Calculated properties

| Compound | Space group | System | Theory | Remark | E_form [eV per atom] | experiment |
|---|---|---|---|---|---|---|
| In2B5N7 | Cm | - | AM05 | doubtful: it includes the strain energy of another functional's geometry | -0.65 | - |
| ordered IrBiTe0.75S0.25 | #146 | - | PBEsol | - | -0.22 | - |
| BaMg2Ge2 | #139 | - | r2SCAN | - | -0.56 | - |
| Rb2PdCl3I | #38 | - | PET-MAD-S 1.6+D3(BJ) (machine-learned potential) | - | -1.59 | - |
| ordered YOBr0.5I0.5 | #99 | 2D sheet, 1 layer | r2SCAN+D3(BJ) | - | -3.22 | - |
| Mg3La2YZn6In3 | #22 | - | MACE-MPA-0 (machine-learned potential) | - | -0.34 | - |
| BaInGa2Ge | C2 | - | PBEsol | - | -0.40 | - |
| HgTl | #221 | - | HSE06 | doubtful: it includes the strain energy of another functional's geometry | -0.02 | - |
| La3LuCr4C2Si4 | #38 | - | r2SCAN+rVV10 | - | -0.41 | - |
| gamma-WO3 | - | - | LDA | doubtful: it includes the strain energy of another functional's geometry | -2.51 | formation enthalpy -842.9 kJ/mol, or -2.184 eV/atom |
| Nb3VO10 | #6 | - | MS1 | doubtful: it includes the strain energy of another functional's geometry | -2.60 | - |
| Mn3Co7 | #123 | - | PET-OMat-S (machine-learned potential) | not the ground state | 0.02 | - |